DFT results

We ran r2SCAN on Ba3HfTi2O9 [Amm2] (remark: doubtful) and found that its hole effective mass (harmonic mean over directions) is 1.445 mₑ. We ran MACE-MPA-0 (machine-learned potential) on tetragonal Ir-Co-Ni compound IrCo2Ni [P4/mmm] (at 12 GPa) and found that its cell volume per atom is 12 Å3/atom. When Pb2SnTiO6 [Fm-3m] (at 6 GPa) is calculated with PBEsol, the effective mass of electrons is 0.27 mₑ. When cubic Li-Cd-Au-Sn compound LiCdAuSn [F-43m] is calculated with r2SCAN (remark: doubtful), the ⟨vF⟩ is 10.82 10⁵ m/s. We ran optB88-vdW on 1T-SnSe2 and found that its cell volume per atom is 27 Å3/atom. As measured, it has a volume of 25.73 Å³/atom (diffraction). When tetragonal BaPdO2 (barium palladium oxide) [P4/mmm] is calculated with MACE-MPA-0 (machine-learned potential), the E_form is -1.6 eV per atom. We ran PBE on tetragonal PbS2 (lead sulfide) [I4/mcm] (+1% biaxial strain in the (100) plane) and found that its cell volume per atom is 24 Å3/atom. When monoclinic LaPb2TaO6 (lanthanum lead tantalum oxide) [C2/m] is calculated with LAK (remark: doubtful: it includes the strain energy of another functional's geometry), the E_form is -2.7 eV per atom. We ran PBEsol on cubic ordered SnSe0.25S0.75 [Pm-3m] and found that its E_form is -0.4 eV per atom. When hexagonal AuCuV2Se4 (gold copper vanadium selenide) [P-6m2] is calculated with PBE, the cell volume per atom is 19 Å3/atom. We ran rVV10 on orthorhombic CdSnO2 (cadmium tin oxide) [Cmc21] and found that its lattice constant a is 4.599 Å, its lattice constant b is 5.107 Å, its c lattice constant is 10.80 Å, its mass density is 6.886 g/cm³ and its nearest-neighbor distance averaged over all atoms is 2.159 Å. When monoclinic Si2GeN4 [P21/m] is calculated with PBEsol, the cell volume per atom is 11 Å3/atom. We ran HSE03 on K2TaSbO6 [P4/mmm] and found that its computed band gap Eg is 2.0 eV. We ran r2SCAN on orthorhombic NaLaZr2O6 (sodium lanthanum zirconium oxide) [Pmma] (+3.6% biaxial strain in the (010) plane, other dimensions held) and found that its strain energy Es is 37.43 meV per atom and its mean in-plane stress σ∥ (positive = tensile) is 11.60 GPa. When orthorhombic LaFe2AsN [Cmcm] is calculated with PBEsol, the lattice constant a is 3.829 Å, the lattice constant b is 10.70 Å, the c lattice constant is 6.826 Å, the mass density is 8.067 g/cm³, the nearest-neighbor distance averaged over all atoms is 2.060 Å and the minimum first-shell distance around As is 2.407 Å. Experimentally, LaFe2AsN (Cmcm) has a = 3.799, b = 11.115, c = 7.187 Å (300 K, powder X-ray diffraction, on the paper's own axes). We ran PBE on cubic HfSnO4 (hafnium tin oxide) [F-43m] (remark: without LO-TO splitting) and found that its highest-frequency Γ mode without LO–TO splitting is 940 cm^-1. When trigonal SnGeSi2O8 [P321] (P321 order with 100% unlike pairs) is calculated with PBEsol+D3 (remark: doubtful: it includes the strain energy of another functional's geometry), the ΔE vs. P3 order is 0.140 meV per atom. We ran PBE0@PBE on hexagonal SiO2 [P6222] and found that its computed lowest direct bandgap is 8.332 eV. In experiments on SiO2 (P42/mnm), the optical gap is 8.75 eV (single crystal, 290 K, optical absorption threshold). When Ga3Al2P2As3 [Imm2] is calculated with PBE, the hole effective mass (harmonic mean over directions) is 0.203 mₑ. When rhombohedral HfVO4 (hafnium vanadium oxide) [R-3m] is calculated with PET-OMat-S (machine-learned potential), the C44 is 169.8 GPa, the isotropic Poisson ratio (VRH) is 0.306, the longitudinal wave velocity of the polycrystalline aggregate is 7.037 km/s, the speed of sound (shear waves, polycrystal) is 3.717 km/s and the Debye temperature from elastic constants is 572.4 K. We ran optB86b-vdW on FePd3Ni3Al [P-4m2] (remark: doubtful: it includes the strain energy of another functional's geometry) and found that its E_form is -0.3 eV per atom. When theta-Al2O3 (at 10 GPa) is calculated with optB88-vdW, the hole effective mass (harmonic mean over directions) is 3.485 mₑ. When Pt6Ge2Si [P-6] is calculated with MACE-MPA-0 (machine-learned potential), the bulk modulus B is 190 GPa. When rhombohedral Ag3CuBr4 (silver copper bromide) [R-3m] is calculated with PET-OMAD-S (machine-learned potential), the E_form is -0.3 eV per atom. We ran LDA on Mn2FeCo [Pmmm] (+0.5% biaxial strain in the (001) plane) and found that its cell volume per atom is 10 Å3/atom. We ran GW (G0W0 from PBEsol) on orthorhombic ordered Ge0.5Si0.5O2 [Cmmm] (on the lattice of HfSiO4) and found that its computed lowest direct bandgap is 2.367 eV. We ran r2SCAN on PtCuSn2 [P-3m1] (remark: doubtful: it includes the strain energy of another functional's geometry) and found that its E_form is -0.3 eV per atom. When trigonal AuAsPF [P3m1] is calculated with PBEsol+D3(BJ), the computed band gap Eg is 0.0 eV. We ran GFN1-xTB (tight binding) on hexagonal ordered W0.5Mo0.5Se2 [P-6m2] (+2.25% biaxial strain in the (0001) plane, other dimensions held) and found that its strain energy Es is 10.69 meV per atom and its mean in-plane stress σ∥ (positive = tensile) is 3.753 GPa. When rhombohedral ordered Mg0.5Hg0.5S [R3m] (-2.4% uniaxial strain along [11-20], other dimensions held) is calculated with LDA, the lowest q = 0 optical phonon frequency ν_opt (minus sign if imaginary) is 39.16 cm^-1. When hexagonal Ag-Al compound AgAl [P-6m2] (+1.6% uniaxial strain along [0001]) is calculated with SCAN, the computed band gap Eg is 0.0 eV. We ran AM05 on monoclinic Be5CdO6 (beryllium cadmium oxide) [Cm] (on the lattice of Be5ZnO6) and found that its computed band gap Eg is 3.5 eV.